With r2SCAN0, we obtain for NiBaF₄ (Cmc2₁, #36) a calculated minimum direct energy gap of 8.23 eV.
With BEEF-vdW, we obtain for tetragonal Fe2B (I4/mcm) a Fe spin magnetic moment ms of 2.10 Bohr magnetons. Experimentally, it has an ordered moment of 1.9 μB (tetragonal CuAl2-type, for Fe).
With LAK, we obtain for Cd₄As₂I₃ (Pa-3, #205) a volume per atom of 34 A^3/atom. In the lab, it shows a volume of 30.46 Å³/atom (diffraction).
Calculations on BGO (Bi₄Ge₃O₁₂) (with r2SCAN cell and atomic positions) with G0W0 from r2SCAN, plus r2SCAN's shift by spin-orbit coupling yield a calculated Eg of 5.2 eV. Measurements on it find a band gap of 4.1 eV (eulytite, 298 K, approximate value).
With r2SCANh, we obtain for wurtzite CdS (remark: the highest of several in any direction) a wavenumber of the LO mode at the zone centre of 300 1/cm. When it is measured, the zone-centre LO phonon is 305 cm⁻¹.
With optB86b-vdW, we obtain for CeTe3 (Cmcm) a lattice parameter a of 4.409 Å, a lattice parameter b of 25.328 Å and a c-axis length of 4.410 Å. In experiments on it, b = 26.02 Å (single crystal, X-ray diffraction, on the paper's own axes).
With PET-OMATPES (a learned potential that was trained on r2SCAN), at its own relaxed structure and not DFT's, we obtain for pyrite-type NiS2 (Pa-3) a volume per atom of 15 A^3/atom. As measured, it has a volume of 15.24 Å³/atom (135 K, diffraction).
With r2SCAN0, we obtain for manganocolumbite (Nb₂MnO₆) a Mn spin magnetic moment ms of 4.28 Bohr magnetons.
With PBE0, we obtain for cubic NiO (remark: of the electrons alone, at long wavelengths) an index of refraction of 2.25 and a double refraction of 0.000. In the lab, it shows a refractive index of 2.37 (at 671 nm) and a size of the birefringence of 0.003 (at 590 nm, thin layer, single antiferromagnetic domain below Néel temperature, optic axis [111], approximate).
With rVV10, we obtain for marcasite FeTe2 (Pnnm) a lattice parameter a of 5.339 Å, a lattice parameter b of 6.347 Å and a c-axis length of 3.940 Å. Experiment gives FeTe2 (Pnnm) a = 5.26 Å (ε, oP6, on the paper's own axes).
With r2SCANh, we obtain for SiB₆ (Pm-3m, #221) a formation enthalpy of 0.5 eV/atom. In experiments on SiB6 (phase not stated), the formation enthalpy is -117 kJ/mol.
Calculations on hcp Dy (P63/mmc) with SCAN (remark: 4f moments left out) yield a magnetization M of 0.2 μB per atom. When it is measured, the saturation moment per atom is 10.2 μB (extrapolated to 0 K).
With r2SCAN+rVV10, at 300 K with vibrations, we obtain for CsCl-type CsI (Pm-3m, #221) a volume per atom of 48 A^3/atom. Experimentally, CsI (Pm-3m) has a volume of 47.62 Å³/atom (diffraction).
Calculations on AlAs with LAK yield a volume per atom of 24 A^3/atom. When it is measured, the volume is 22.67 Å³/atom (diffraction).
Calculations on Ir₂Ho (Fd-3m, #227) with PBEsol yield a formation enthalpy of -0.8 eV/atom.
Calculations on full-Heusler SnHfNi₂ with vdW-DF3-opt2 yield a P-wave velocity of 4.50 km/s, a S-wave velocity VS of 2.10 km/s and a θD of 279 K. Experiment gives it a Debye temperature of 280 K (calorimetric, low-temperature specific heat).
With r2SCANh, we obtain for RbBO₂ (R-3c, #167) a calculated minimum direct energy gap of 5.42 eV.
Calculations on BaEu2ZnO5 (Pnma) with PBE0 yield a Eu spin magnetic moment ms of 5.90 Bohr magnetons.
Calculations on otavite (CdCO₃) with PBE0 yield a stiffness matrix element C33 of 105 GPa, a stiffness matrix element C44 of 33.7 GPa and a stiffness matrix element C66 of 45.7 GPa.
With HSEsol, we obtain for ulexite (NaCaB₅O₆(OH)₆·5H₂O) a calculated minimum direct energy gap of 7.14 eV.
With revPBE+D3, we obtain for β-Ge₃N₄ a formation enthalpy of -0.1 eV/atom. Experimentally, Ge3N4 (phase not stated) has a formation enthalpy of -0.0973 eV/atom (298 K).
Calculations on klockmannite CuSe (P63/mmc) with HSE06 yield a lattice parameter a of 4.023 Å and a c-axis length of 17.375 Å. In experiments on it, a = 3.939, c = 17.25 Å (powder, X-ray diffraction).
Calculations on Heusler FeCo₂Ge with rev-vdW-DF2 yield a Co spin magnetic moment ms of 1.36 Bohr magnetons and a Fe spin magnetic moment ms of 2.80 Bohr magnetons. In the lab, it shows an ordered moment of 2.56 μB (for Fe, 5 K, powder neutron diffraction).
Calculations on ZnTmCsTe₃ (Cmcm, #63) with HSE06 yield a volume per atom of 37 A^3/atom. In the lab, it shows a volume of 34.86 Å³/atom (153 K, diffraction).
With PBEsol, we obtain for Ba₄NaSb₃O₁₂ (Im-3m, #229) a formation enthalpy of -2.2 eV/atom.
Calculations on cubic SnBaO₃ with HSEsol yield an electronic dielectric constant of 4.09. In experiments on SnBaO3 (Pm-3m), the electronic permittivity is 3.39 (cubic perovskite, single crystal).
With RPBE, we obtain for orthorhombic CaGeO₃ perovskite an isotropic shear modulus of 93.3 GPa, an isotropic modulus of elasticity E of 232 GPa, an aggregate Poisson's ratio of 0.243, a stiffness matrix element C11 of 264 GPa, a stiffness matrix element C12 of 94.2 GPa and a stiffness matrix element C13 of 83.1 GPa. In the lab, it shows a shear modulus of 109 GPa (perovskite, isotropic aggregate).
With MACE-MPA-0 (a learned potential that was trained on PBE), at its own relaxed structure and not DFT's, we obtain for K₂Si₂O₅ (Cc, #9) a volume per atom of 16 A^3/atom. When it is measured, the volume is 15.15 Å³/atom (150 K, diffraction).
Calculations on InI (Cmcm, #63) with r2SCANh (remark: of the electrons alone, at long wavelengths) yield an index of refraction of 2.78 and a double refraction of 0.168.
With optB88-vdW, we obtain for monoclinic HfO₂ (P2₁/c, #14) a volume per atom of 12 A^3/atom. Experimentally, it has a volume of 11.53 Å³/atom (diffraction).
With revPBE+D3, we obtain for Pb₄B₂O₁₀S (P2₁/c, #14) (remark: D3 may have made this false) a calculated Eg of 3.0 eV. Measurements on it find a band gap of 4.03 eV (monoclinic).
Calculations on 312 MAX phase Ti₃GeC₂ with RPBE yield a compression modulus of 165 GPa. As measured, it has a bulk modulus of 197 GPa (powder, diamond-anvil X-ray diffraction).